Computed values

According to DFT (PBEsol), FeNi [Pm-3m] has a total magnetic moment per atom of 1.74 μB/atom. When FeNi (alloy, Fm-3m) is measured, the saturation moment per atom is 1.64 μB (magnetic induction).
According to BEEF-vdW, beta1-UK$_{2}$F$_{6}$ has a total magnetic moment per atom of 0.22 μB/atom.
At the DFT-LDA level, In$_{12}$Mn [Im-3] (pressurized to 2 GPa) shows a total magnetic moment per atom of 0.24 μB/atom.
At the hybrid DFT (HSE06) level, NiPdCo$_{2}$Fe$_{6}$ [P4mm] shows a total magnetic moment per atom of 2.35 μB/atom.